Simulation summary

DFT (PBE) gives PdCo in R$\bar{3}$m, rhombohedral (+1.5% [0001] uniaxial strain) a calculated band gap of 0.00 eV. Experimentally, unstrained Pd0.5Co0.5 (alloy) has a band gap of 0 eV (metallic, no gap).
GFN1-xTB (tight binding) gives SiGe$_{5}$ in P2$_{1}$, monoclinic a volume of 22.0 Å³ per atom.
DFT (PBEsol) gives Ta$_{8}$CN$_{7}$ in Pm, monoclinic (+1.5% [100] uniaxial strain) a calculated band gap of 0.00 eV.
WC predicts that CrTaC$_{2}$ in R$\bar{3}$m, rhombohedral has a net magnetic moment of 0.39 μB per atom.
DFT (PBE) gives SiGeO$_{2}$S$_{2}$ in Cmmm, orthorhombic a volume of 13.5 Å³ per atom.
DFT (r2SCAN) gives face-centered cubic Au (under 8 GPa pressure) a calculated band gap of 0.00 eV. In the lab, Au (Fm-3m) at ambient pressure shows a band gap of 0 eV (a metal, no gap).
PET-MAD-S 1.6 (machine-learned potential) predicts that Hg2Sb2Te5 in P3m1 (P3m1 order with 29% unlike pairs) has a volume of 31.1 Å³ per atom.
DFT (LDA) predicts that NbAlO$_{4}$ in Cmmm, orthorhombic (+2% [001] uniaxial strain) has a volume of 10.2 Å³ per atom.
DFT (r2SCAN) predicts that LiK$_{3}$Cs$_{2}$O$_{2}$Te in P$\bar{4}$m2, tetragonal has a formation energy of -1.27 eV per atom.
DFT (PBE) gives hcp Rh in P63/mmc (+1.6% uniaxial strain along [11-20]) a lattice constant c of 4.365 Å, a density of 12.04 g/cm³, a mean distance to the nearest neighbour of 2.692 Å, a shortest distance from Rh to its first shell of neighbours of 2.692 Å, a longest distance from Rh to its first shell of neighbours of 2.768 Å and a mean transverse strain of -0.440 %. Experiment gives unstrained Rh (fcc, Fm-3m) a density of 12.5 g/cm³ (298 K).
GW (G0W0 from PBE) predicts that Al$_{2}$GaInO$_{6}$ in R3, rhombohedral has a calculated band gap of 5.25 eV.
DFT (r2SCAN) gives Y$_{2}$GeSiO$_{7}$ in Cm, monoclinic (+3% [001] uniaxial strain) a mean electron effective mass of 0.48 electron masses.
DFT (r2SCAN) predicts that Rh2O3(II)-type In$_{2}$O$_{3}$ (+1% (001) biaxial strain) has an energy relative to the unstrained cell of 2.089 meV/atom and a mean in-plane stress, positive in tension of 2.958 GPa.
DFT (PBE) predicts that CdZnSn2O6 in R3 has a volume of 12.7 Å³ per atom.
PET-OMAD-S (machine-learned potential) predicts that Pt3Zn7 in Im-3m (remark: without LO-TO splitting) has a highest zone-center phonon frequency of 246 cm⁻¹.
DFT (PBE) gives a sheet of Bi$_{3}$Tl$_{2}$Pt$_{4}$Br$_{3}$ (remark: doubtful) an electron affinity of 3.70 eV.
r2SCAN+D3(BJ) gives TeSe in P1 (P1 order with 33% unlike pairs) (remark: doubtful: it includes the strain energy of another functional's geometry) an energy relative to the C2 order with 100% unlike pairs of 37.58 meV/atom.
GFN1-xTB (tight binding) predicts that 27R-SiC in R3m (+3% biaxial strain in the (0001) plane, other dimensions held) has a hole mass (harmonic mean over directions) of 0.763 m_e, an energy relative to the unstrained cell of 31.03 meV/atom and a mean in-plane stress, positive in tension of 13.76 GPa. Experiment gives unstrained SiC (4H, P63mc) a hole mass of 1 m_e (density-of-states).
DFT (PBE) gives NbMo3 in Pm-3m a density of 9.491 g/cm³, a mean distance to the nearest neighbour of 2.866 Å, a lattice constant a of 4.054 Å and a mean distance from the Mo site to its 12 nearest neighbours of 2.866 Å.
SCAN gives Y$_{2}$SSe$_{2}$ in P$\bar{6}$m2, hexagonal (+2% (0001) biaxial strain) a calculated smallest direct gap of 1.941 eV.
r2SCAN+rVV10 predicts that MgZnNBr in R3m (at 1 GPa) has a mean electron effective mass of 0.18 electron masses.
revTPSS gives zinc-blende Si$_{0.5}$Ge$_{0.5}$ (under 3 GPa pressure) a volume of 20.8 Å³ per atom.
DFT (PBE) gives Hf$_{2}$La$_{2}$O$_{7}$ pyrochlore a mean electron effective mass of 1.57 electron masses.
DFT (PBEsol) gives KZn2BO3Cl2 in R32 (+0.8% biaxial strain in the (0001) plane) a lattice constant a of 4.994 Å, a lattice constant c of 25.52 Å, a density of 2.708 g/cm³, a mean distance to the nearest neighbour of 1.898 Å, a shortest distance from O to its first shell of neighbours of 1.380 Å and a longest distance from O to its first shell of neighbours of 1.380 Å. Measurements on unstrained KZn2BO3Cl2 (R32) find a = 4.962, c = 26.386 Å (293 K, X-ray diffraction).
DFT (LDA) gives CdPbPF in P-6m2 (on the lattice of CdHgPF) a mean distance to the nearest neighbour of 2.452 Å and a mean distance from the Pb site to its 5 nearest neighbours of 2.512 Å.
DFT (PBE) gives delafossite CuLaO$_{2}$ in R$\bar{3}$m, rhombohedral a formation energy of -2.29 eV per atom.
DFT (r2SCAN) predicts that Ta$_{3}$MoO$_{8}$ in Cm, monoclinic (under 6 GPa pressure) has a lattice constant a of 12.82 Å, a lattice constant b of 3.880 Å, a lattice constant c of 6.681 Å, a density of 8.234 g/cm³ and a mean distance to the nearest neighbour of 1.914 Å.
DFT (PBEsol) gives TiZrSiGe in Pmm2, orthorhombic (+3% [100] uniaxial strain) a longest distance from Ge to its first shell of neighbours of 2.983 Å and a mean transverse strain of -1.085 %.
DFT (PBE) predicts that ZnLiAl in P4mm (on the lattice of ZnGaAl) has a density of states within about 0.2 eV of the Fermi level of 0.375 states/eV per atom and a mean Fermi velocity of 9.140 10⁵ m/s.
PBE+U predicts that FeRh$_{3}$O$_{6}$ in Cmmm, orthorhombic has a largest spin moment on one atom of 3.710 μB.
DFT (PBEsol) predicts that ordered AlAs$_{0.875}$Sb$_{0.125}$ in Pmm2, orthorhombic (remark: doubtful) has a hole mass (harmonic mean over directions) of 0.253 m_e.
DFT (PBEsol) predicts that B$_{2}$AlN$_{3}$ in Imm2, orthorhombic has a transverse speed of sound in a polycrystal of 7.913 km/s and an elastic Debye temperature of 1346 K.